First-principles data

[DFT-LDA] Zr5CN4 (R-3m), at p = 4 GPa: D(E) averaged from about 0.2 eV below to about 0.2 eV above EF = 0.317 states/eV per atom
[r2SCAN meta-GGA] Ti3MoSi2C6 (C2), biaxial ε∥ = +2%, (001) plane: calculated Eg = 0.00 eV
[GGA-PBEsol] cubic BaZrO3 (Pm-3m), +2% biaxial strain in the (110) plane, other dimensions held: orientationally averaged electronic relative permittivity εr,∞ = 4.951, long-wavelength index of refraction (isotropic average) = 2.225; vs measured: unstrained BaZrO3 (Pm-3m): electronic permittivity 4
[GGA-PBE] TiPt2NiSi4 (Pm), biaxial ε∥ = -2%, (010) plane: V/N = 14.6 Å^3/atom
[DFT-LDA] C11b NbSi2 (I4/mmm): softest optical mode frequency at q = 0 (negative if unstable) = 267.3 1/cm
[GGA-PBE] Fe2RuPd2Ni3 (Pmm2), +1.5% (010) biaxial strain, out-of-plane dimension fixed: average distance from each atom to its closest neighbor = 2.572 Å, minimum distance from Ni to its nearest neighbors = 2.514 Å, d_max from Ni to its first coordination shell = 2.684 Å
[DFT-LDA] HfZr3O8 (C222), +1.5% biaxial strain in the (100) plane (remark: without LO-TO splitting): highest phonon wavenumber at q = 0 (without LO–TO splitting) = 801 1/cm
[DFT-LDA] antifluorite Na2O: V/N = 13.3 Å^3/atom; vs measured: volume 14.25 Å³/atom (diffraction)
[MS2] SrFeCO2 (P4/mmm), alternating spin-up and spin-down (001) planes: D(E) averaged from about 0.4 eV below to about 0.4 eV above EF = 0.432 states/eV per atom, maximum local spin moment = 1.773 Bohr magnetons
[revPBE] hexagonal WO3 (P6/mmm): V/N = 15.5 Å^3/atom; vs measured: volume 14.99 Å³/atom (diffraction)
[PBE+D3(BJ)] Ag2MnSiO4 (P-3m1), biaxial ε∥ = +1.5%, (0001) plane: perpendicular strain ε⊥ along the (0001) normal = -0.679 %
[r2SCAN meta-GGA] TaSi3C4 (P3m1), [11-20] axis strained by +3%, remaining dimensions unchanged: D(E) averaged from about 0.4 eV below to about 0.4 eV above EF = 0.131 states/eV per atom, strain energy = 13.14 meV atom⁻¹, uniaxial stress (tension positive) = 12.27 GPa